Calculated properties

| Formula | Symmetry | Case | measured | Method | Remark | Formation energy [eV per atom] |
|---|---|---|---|---|---|---|
| PtPdLa₂Mg₄ | Amm2 | - | - | r²SCAN | - | -0.6 |
| WTa₂N₃ | P-6m2 | - | - | HSE06 | doubtful: it includes the strain energy of another functional's geometry | -0.8 |
| Ir₈La₂Ca₂As₅P₃ | Imm2 | - | - | PET-OMat-S (machine-learned potential) | - | -0.7 |
| TiZr2TaSe8 | C2/m | - | - | r²SCAN+D3(BJ) | - | -1.3 |
| Al₁₀Cu₂MoFeLa₂ | C2 | - | - | r²SCAN | doubtful: it includes the strain energy of another functional's geometry | -0.3 |
| Ga₂Y₃Ge₂ | C2/m | - | - | HSE06 | - | -0.8 |
| Rb3Na2AuSb2 | R-3m | - | - | r²SCAN | - | -0.6 |
| Sn₂Pb₄CaSrTe₈ | I4/mmm | - | - | PBEsol | - | -0.7 |
| Bi₂O₃ | Pbcn | - | Bi2O3 (P21/c): formation enthalpy -577 kJ/mol (298 K) | LDA | doubtful: it includes the strain energy of another functional's geometry | -1.2 |
| MoCu4Ni3 | Pmm2 | - | - | PBEsol | - | 0.1 |
| CrGeO4 | I41md | - | - | LAK | doubtful: it includes the strain energy of another functional's geometry | -2.0 |
| Zn₃BeS₂Se₂ | R3m | - | - | PBEsol | - | -0.8 |
| Ag₂Si₄BiAs₅ | P1 | - | - | r²SCAN | - | 0.1 |
| Mg2Sc2Co | I4/mmm | - | - | r²SCAN | - | -0.2 |
| Mo₄C₃ | R3m | - | - | HSE06 | doubtful: it includes the strain energy of another functional's geometry | 0.0 |
| Ru₄WTa₅ | P4/mmm | - | - | BLYP | doubtful: it includes the strain energy of another functional's geometry | -0.3 |
| MoWS₂Te₂ | Pm | two-dimensional (2D) nanosheet, 1L | - | rev-vdW-DF2 | - | -0.4 |
| SnPdS | Pca2₁ | - | - | SCAN+rVV10 | - | -0.6 |
| YPd2Sn | Fm-3m | - | - | mBEEF | doubtful: it includes the strain energy of another functional's geometry | -1.0 |
| Ba2SrCaTe4 | P2/m | - | - | rev-vdW-DF2 | doubtful: it includes the strain energy of another functional's geometry | -1.8 |
| Al₂Ag₃Sr | P6/mmm | - | - | r²SCAN | - | -0.2 |
| cubic SnNb₃ | - | - | NbSn0.3333 (alloy, Pm-3n): formation enthalpy -21.59 kJ/mol, or -0.1678 eV/atom (298 K, Knudsen effusion mass spectrometry at high temperature) | r²SCAN | - | -0.2 |
| Ga₂PtNiMo₁₂ | Fm-3 | - | - | SevenNet-0 (machine-learned potential) | - | -0.2 |
| Si3CO8 | C2 | - | - | PBEsol | - | -2.3 |